1. rhombohedral FeNi [R$\bar{3}$m, #166]: MACE-MPA-0 (machine-learned potential) volume 11.4 A^3/atom [lab value: FeNi (P4/mmm): volume 11.49 Å³/atom (diffraction)]
2. monoclinic W$_{3}$MoS$_{6}$Se$_{2}$ [Cm, #8], +1.6% uniaxial deformation along [001]: DFT-r2SCAN directional harmonic mean hole mass ⟨1/m$_{h}$*⟩⁻¹ 0.650 m₀
3. orthorhombic TiZrHfN$_{3}$ [Imm2, #44], biaxially strained by -2% in the (001) plane: DFT-PBE a-axis length 3.103 Å, lattice parameter b 4.390 Å, c 9.643 Å, volumetric mass density 9.091 g cm⁻³, average nearest-neighbor distance 2.191 Å, distance from zirconium to the closest atom in its first coordination shell 2.195 Å
4. trigonal In$_{2}$NP [P3m1, #156]: DFT-HSE06 calculated energy band gap 0.00 eV
5. sulvanite-type TaCu$_{3}$Se$_{4}$, -1% uniaxial deformation along [111]: DFT-PBE calculated lowest direct bandgap 2.009 eV
6. rhombohedral Co$_{3}$Fe$_{4}$ [R$\bar{3}$m, #166]: DFT-PBE volume 11.5 A^3/atom
7. B2AlP2N [P3m1]: DFT-PBE volumetric mass density 2.908 g cm⁻³, average nearest-neighbor distance 1.913 Å, a-axis length 3.158 Å, c 8.234 Å, average distance from the N site to its 3 nearest neighbors 1.878 Å
8. NaSi2N3 [Cmc21], -2.4% uniaxial strain along [010]: DFT-PBEsol (remark: without LO-TO splitting) top zone-centre optical mode 1099 1/cm
9. trigonal Zn$_{2}$HgCd$_{3}$Te$_{6}$ [P3m1, #156], P = 4.5 GPa: SCAN directional harmonic mean hole mass ⟨1/m$_{h}$*⟩⁻¹ 0.173 m₀
10. trigonal ordered Sn$_{0.5}$Ge$_{0.25}$Si$_{0.25}$ [P3m1, #156], +2% uniaxial deformation along [0001]: PET-OMAD-S (machine-learned potential) energy difference ΔE with respect to the unstrained lattice 2.822 meV atom⁻¹, uniaxial stress (tension positive) 1.654 GPa
11. hexagonal MnPtGa [P63/mmc], no spin: DFT (LDA) (remark: doubtful: it includes the strain energy of another functional's geometry) energy difference ΔE with respect to the ferromagnetically initialised state 692.0 meV per Mn atom
12. monoclinic MoTi$_{3}$Si$_{3}$Ge [Pm, #6], biaxially strained by +3% in the (001) plane: DFT-PBE volume 15.5 A^3/atom
13. rhombohedral ordered Ga$_{0.4}$Al$_{0.6}$As [R3m, #160], biaxially strained by -4.5% in the (10$\bar{1}$0) plane: DFT-PBE (10$\bar{1}$0) out-of-plane strain 2.980 %
14. orthorhombic ZrO$_{2}$ [Pca2$_{1}$, #29], biaxially strained by -1.2% in the (100) plane: DFT-PBE volume 11.4 A^3/atom [lab value: unstrained ZrO2 (Pca21): volume 11.28 Å³/atom (diffraction)]
15. orthorhombic NbNaO$_{3}$ [Pna2$_{1}$, #33], biaxially strained by +1.5% in the (001) plane: DFT (LDA) (remark: doubtful) calculated energy band gap 2.62 eV [lab value: unstrained NbNaO3 (Pbcm): band gap 3.4 eV (photoconductivity)]
16. Hg2STe [P3m1], +1% biaxial strain in the (0001) plane, other dimensions held: WC energy difference ΔE with respect to the unstrained lattice 1.505 meV atom⁻¹, average in-plane stress (tensile positive) 0.999 GPa